Calculated properties

Calculations on Nb$_2$MnCo$_2$NiSb$_3$ (Imm2) with r2SCAN yield a volume of 17 Å³ per atom.

With r2SCAN, we obtain for Ru$_2$IrZnSi$_2$ (P$\bar{3}$m1) a volume of 13 Å³ per atom.

With DD-r2SCANH with spin-orbit coupling, we obtain for LiYMgWN$_4$ (P2$_1$/c) an energy by which the lowest direct gap exceeds the band gap with the DD-r2SCANH functional of 0.40 eV.

With r2SCAN, we obtain for EuGe2-type BaSi$_2$ a volume of 26 Å³ per atom. In experiments on it, the volume is 25.20 Å³/atom (diffraction).

Calculations on Li$_3$Nb$_4$Ru$_3$RhGe$_4$ (P$\bar{4}$3m) with HSE06 yield a volume of 15 Å³ per atom.

Calculations on Pt$_4$InBi$_2$Te (P$\bar{6}$m2) with r2SCAN, intrinsic part, bands filled at 300 K yield a r2SCAN SHC of 423 ħ/e S/cm and a r2SCAN spin Hall conductivity with spin polarization parallel to the spin current of 175 ħ/e S/cm.

With Boltzmann equation in PET-MAD, on a structure that the potential relaxed and DFT didn't, we obtain for Mg$_3$Sb$_2$ (I$\bar{4}$2d) (temperature: 300) a Tr(κ$_L$)/3 at 300 K (BTE, ML interatomic potential) of 3.14 W/m-K, a highest principal lattice thermal conductivity at 300 K from the Peierls–Boltzmann equation with a machine-learned force field of 3.29 W/m-K, a phonon thermal conductivity κ$_{ph}$ in the direction where it is lowest, from the Boltzmann equation with an ML potential at 300 K of 2.84 W/m-K, a ratio of maximum to minimum directional lattice thermal conductivity at 300 K from the Boltzmann transport equation with a machine learning interatomic potential of 1.16, an average lattice thermal conductivity without isotope scattering at 300 K from the Boltzmann transport equation with a machine-learned interatomic potential of 3.18 W/m-K and an average phonon linewidth-to-frequency ratio at 300 K from the Boltzmann transport equation with a machine-learned interatomic potential of 1.63 %. Measurements on Mg3Sb2 (P-3m1) find a thermal conductivity of 1.4 W/(m K) (300 K).

With an optimally tuned hybrid (PBE-based), we obtain for ZnAl2SnN4 (P-42m) a tuned fraction of short-range exact exchange of 23.1 % and a WF spread Ω for the orbital used to tune the hybrid of 1.49 Å².

With r2SCAN, we obtain for Y$_2$GeO$_5$ (C2/m) a calculated VBM–CBM gap of 4.0 eV.

With anisotropic Eliashberg theory in r2SCAN, we obtain for V$_2$C (P$\bar{3}$m1) an anisotropic Eliashberg T$_c$ (r2SCAN, with any spin-orbit correction) of 0.0 K.

With PBEsol, we obtain for Zr$_3$Si$_2$ (P4/mbm) a magnetic moment of 0.0 μB per atom.

With r2SCAN, we obtain for Cd$_2$Se$_3$S (P2$_1$) a bulk modulus B of 59 GPa.